D024 Pd<sub>3</sub>Ti; DFT-r2SCAN; E<sub>f</sub> -0.66 eV atom⁻¹; vs expt.: formation enthalpy = -260 kJ/mol, or -0.6737 eV/atom (powder, direct synthesis calorimetry)
hexagonal CoGaTi [P-62m, #189]; DFT-r2SCAN; E<sub>f</sub> -0.47 eV atom⁻¹
monoclinic I<sub>4</sub>O<sub>3</sub>W<sub>2</sub> [C2/m, #12]; r2SCAN+D4; E<sub>f</sub> -1.13 eV atom⁻¹
hexagonal IrLa [P6<sub>3</sub>/mmc, #194]; optB86b-vdW; E<sub>f</sub> -0.70 eV atom⁻¹
triclinic Al<sub>2</sub>Ca<sub>2</sub>MgO<sub>12</sub>Si<sub>3</sub> [P-1, #2]; DFT-r2SCAN; E<sub>f</sub> -3.25 eV atom⁻¹
ThSc4 [Cmmm]; DFT-r2SCAN; E<sub>f</sub> 0.05 eV atom⁻¹
trigonal N<sub>3</sub>Sc<sub>2</sub>Ti [P-3m1, #164]; DFT-r2SCAN; E<sub>f</sub> -2.11 eV atom⁻¹
rhombohedral SbSc<sub>5</sub>Se<sub>4</sub> [R-3m, #166]; DFT-r2SCAN; E<sub>f</sub> -1.66 eV atom⁻¹